HgCdSSe (#156), ε_[11-20] = +0.75%, uniaxial / Stillinger-Weber (force field) (remark: without LO-TO splitting) / highest phonon wavenumber at q = 0 (without LO–TO splitting): 357 cm⁻¹
WHfS4 (P-3m1) / PBE+D3(BJ) / formation enthalpy: -1.14 eV/atom
WTiN (#156), ε_[0001] = +1.5%, uniaxial / DFT (PBE) / a-axis length: 2.993 Å / c-axis lattice parameter: 4.777 Å / calculated density: 11.01 g/cc / ⟨dNN⟩: 2.100 Å / minimum first-shell distance around Ti: 2.081 Å / first-shell Ti bond distance (max.): 2.081 Å
WS2, sheet, in-plane εxx = εyy = -1% / DFT (PBE) / ionization energy: 5.64 eV
VN (#194), -3% (0001) biaxial strain / r2SCAN meta-GGA / volume per atom: 8.2 Å3/atom; vs measured: unstrained VN (Fm-3m): volume = 8.82 Å³/atom (293 K, diffraction)
PbFe2BaO6 (#123), -2.4% (001) biaxial strain / DFT (PBEsol) / a-axis length: 3.773 Å / c-axis lattice parameter: 7.869 Å / calculated density: 8.186 g/cc / ⟨dNN⟩: 2.059 Å / minimum first-shell distance around Ba: 2.668 Å / first-shell Ba bond distance (max.): 2.755 Å
wurtzite AlP (P63mc), +2% uniaxial strain along [1-100] / PET-OMAD-S (machine-learned potential) / volume per atom: 20.7 Å3/atom
double perovskite NbScBa2O6 (#225), +1.6% (001) biaxial strain / DFT-LDA / strain energy per atom: 7.446 meV per atom / mean biaxial stress (tension positive): 5.380 GPa
MoNbN2 (#164) / MACE-MPA-0 (machine-learned potential) / volume per atom: 10.5 Å3/atom
BAlAsBi (P3m1) / PBE+D4 / Voigt–Reuss–Hill shear modulus: 48.44 GPa / Young's modulus (Voigt–Reuss–Hill average): 118.7 GPa / elastic modulus C11: 147.3 GPa / elastic modulus C12: 39.39 GPa / elastic modulus C13: 23.36 GPa
PtSn3S8 (#166), +1.6% (0001) biaxial strain / HSE06@PBE / calculated direct gap Eg,dir: 1.802 eV
TaVO4 (#65) / DFT-LDA / DOS near EF (about ±0.2 eV): 0.609 states/eV per atom / spin polarisation of the electronic states near the Fermi level: 89.75 % / maximum local spin moment: 1.560 μB
kotoite (Mg3B2O6), +0.75% (010) biaxial strain / DFT (PBEsol) / strain energy per atom: 0.839 meV per atom / mean biaxial stress (tension positive): 2.329 GPa
Na12Au2CuAgO8 (Amm2) / DFT (PBE) / volume per atom: 18.3 Å3/atom
ordered Hf0.5Ti0.5O2 (#141), constrained to the HfSiO4 lattice / DFT (PBEsol) / static relative permittivity: 25.5; vs measured: unstrained Hf0.5Ti0.5O2 (Pbcn): static permittivity = 33.3 (ceramic, quenched (high) form)
CuS (Fm-3m) / rSCAN / DOS near EF (about ±0.2 eV): 0.518 states/eV per atom / avg. Fermi velocity vF: 7.682 10⁵ m/s
Mo3TaS6Se2 (#44), ε_[100] = +1%, uniaxial / GFN1-xTB (tight binding) / calculated band gap Eg: 0.00 eV
TiZrHfSiO8 (#119), +0.8% (001) biaxial strain / CHGNet 0.3.0 (machine-learned potential) / strain energy per atom: 1.397 meV per atom / mean biaxial stress (tension positive): 2.312 GPa
rhombohedral TiBaO3 (#160), -4.5% strain along the [0001] axis, no transverse cell relaxation / PBE0 / calculated direct gap Eg,dir: 4.054 eV; vs measured: unstrained TiBaO3 (tetragonal, P4mm): smallest direct gap = 3.13 eV (single crystal, 298 K, from k^2 extrapolation, optical absorption edge)
cubic PbHfO3 (Pm-3m) / DFT (PBE) (remark: doubtful) / volume per atom: 14.3 Å3/atom; vs measured: PbHfO3 (Pbam): volume = 14.10 Å³/atom (100 K, diffraction)
TiZr2HfS8 (#25) / DFT (PBEsol) / net magnetic moment μ: 0.02 Bohr magnetons per atom
CrLiPBr (#156), +4.5% equibiaxial strain in (0001), other strain components zero / HSE06 hybrid DFT / net magnetic moment μ: 0.75 Bohr magnetons per atom
ReWS6 (#123) / PET-MAD-S 1.6 (machine-learned potential) / bulk elastic modulus: 135 GPa
OsMg2H6 (#225), -1% (111) biaxial strain / SevenNet-0 (machine-learned potential) / volume per atom: 8.2 Å3/atom